Calculated properties

Experimentally, IrSc (Pm-3m) has a = 3.206 Å (diffraction). Within PBE0, B2 IrSc [Pm-3m] is found to have a unit-cell parameter a of 3.205 angstrom.
Experiment gives ZrRh3 (Pm-3m) a = 3.887 Å (Cu3Au-type, rhodium-rich end of homogeneity range). L12 ZrRh3 [Pm-3m] was studied in revTPSS, where its unit-cell parameter a equals 3.911 angstrom.
Within PBE+D3, CsSbSe2 [P2_1/c] is found to have a unit-cell parameter a of 7.614 angstrom, a lattice constant b of 10.114 angstrom, a lattice parameter c of 7.482 angstrom and a lattice angle β of 102.59 deg.
When CaZn2 (Imma) is measured, a = 4.591, b = 7.337, c = 7.667 Å (on the paper's own axes). CaZn2 intermetallic [Imma] was studied in SCAN, where its unit-cell parameter a equals 4.508 angstrom, its lattice constant b equals 7.291 angstrom and its lattice parameter c equals 7.375 angstrom.
In experiments on Pt2Si (I4/mmm), a = 3.93, c = 5.92 Å (ZrH2 type). platinum silicide (Pt2Si) [I4/mmm] was studied in OFR2, where its unit-cell parameter a equals 3.929 angstrom and its lattice parameter c equals 5.960 angstrom.
As measured, LiI (Fm-3m) has a = 6 Å (rock salt, X-ray diffraction). LiI [Fm-3m] was studied in HSE06, where its unit-cell parameter a equals 6.003 angstrom.
Experiment gives Bi2Ge3O9 (P63/m) a = 7.006, c = 9.786 Å (diffraction). Within SCAN, Bi2Ge3O9 [P6_3/m] is found to have a unit-cell parameter a of 6.969 angstrom and a lattice parameter c of 9.936 angstrom.
When PdH (Fm-3m) is measured, a = 4.095 Å (powder, 100 K, X-ray diffraction). Within AM05, PdH [Fm-3m] is found to have a unit-cell parameter a of 4.065 angstrom.
thallium niobium sulfide (Tl4Nb2S11) [P-1] was studied in BLYP (remark: it relaxed far from the starting structure), where its unit-cell parameter a equals 8.580 angstrom, its lattice constant b equals 9.791 angstrom, its lattice parameter c equals 14.024 angstrom, its lattice angle α equals 72.19 deg, its lattice angle β equals 88.89 deg and its γ equals 83.92 deg.
In experiments on LuSi (Cmcm), a = 4.15, c = 3.75 Å (on the paper's own axes). Within LDA, lutetium silicide (LuSi) [Cmcm] is found to have a unit-cell parameter a of 4.055 angstrom, a lattice constant b of 10.056 angstrom and a lattice parameter c of 3.689 angstrom.
In experiments on CsCaCl3 (Pm-3m), a = 5.399 Å (cubic perovskite, 260 K, neutron powder diffraction). cubic perovskite CsCaCl3 [Pm-3m] was studied in AM05, where its unit-cell parameter a equals 5.415 angstrom.
Experimentally, LaIr2 (Fd-3m) has a = 7.688 Å (C15 Cu2Mg type). Within MS2, LaIr2 intermetallic [Fd-3m] is found to have a unit-cell parameter a of 7.632 angstrom.
Experimentally, CoS2 (Pa-3) has a = 5.535 Å (pyrite, powder XRD). pyrite CoS2 was studied in r2SCAN+rVV10, where its unit-cell parameter a equals 5.504 angstrom.
Measurements on Al3La (P63/mmc) find a = 6.667, c = 4.616 Å (hexagonal, precipitate in Ti alloy). Within GGA-PBEsol, D019 Al3La is found to have a unit-cell parameter a of 6.610 angstrom and a lattice parameter c of 4.585 angstrom.
Experiment gives S (R-3) a = 10.818, c = 4.28 Å (rhombohedral S6, hexagonal axes). rhombohedral S [R-3] was studied in r2SCAN+D3, where its unit-cell parameter a equals 10.734 angstrom and its lattice parameter c equals 4.196 angstrom.
As measured, BaTm2ZnO5 (Pnma) has a = 12.258, b = 5.684, c = 7.01 Å (diffraction, on the paper's own axes). barium thulium zinc oxide (BaTm2ZnO5) [Pnma] was studied in r2SCAN+D4, where its unit-cell parameter a equals 12.140 angstrom, its lattice constant b equals 5.628 angstrom and its lattice parameter c equals 6.951 angstrom.
In experiments on Nb4GaS8 (F-43m), a = 9.985 Å (293 K, diffraction). Within vdW-DF2, lacunar spinel Nb4GaS8 is found to have a unit-cell parameter a of 10.319 angstrom.
Measurements on KCN (Pmmn) find a = 4.187 Å (45 K, time-of-flight neutron powder diffraction, on the paper's own axes). KCN [Pmmn] was studied in GGA-PBEsol, where its unit-cell parameter a equals 4.156 angstrom, its lattice constant b equals 6.073 angstrom and its lattice parameter c equals 5.271 angstrom.
When AuSc (Pm-3m) is measured, a = 3.37 Å (CsCl type, 298 K). Within vdW-DF3-opt2, B2 AuSc is found to have a unit-cell parameter a of 3.372 angstrom.
Measurements on Gd2CuO4 (I4/mmm) find a = 3.89, c = 11.8 Å (diffraction). gadolinium copper oxide (Gd2CuO4) [I4/mmm] was studied in revPBE, where its unit-cell parameter a equals 3.936 angstrom and its lattice parameter c equals 12.080 angstrom.
Experiment gives Sb2Te3 (R-3m) a = 4.264, c = 30.424 Å. rhombohedral Sb2Te3 [R-3m] was studied in PBE0, where its unit-cell parameter a equals 4.268 angstrom and its lattice parameter c equals 32.464 angstrom.
inverse spinel Fe2NiO4 [Imma] was studied in r²SCAN, where its unit-cell parameter a equals 5.886 angstrom, its lattice constant b equals 5.885 angstrom and its lattice parameter c equals 8.264 angstrom.
In experiments on SnRb2Br6 (Fm-3m), a = 10.577 Å (single crystal, 101 K, single-crystal X-ray diffraction). vacancy-ordered double perovskite SnRb2Br6 was studied in B3LYP, where its unit-cell parameter a equals 11.151 angstrom.
In the lab, GaFeCo2 (Fm-3m) shows a = 5.751 Å (powder X-ray diffraction). Heusler GaFeCo2 was studied in optB86b-vdW, where its unit-cell parameter a equals 5.676 angstrom.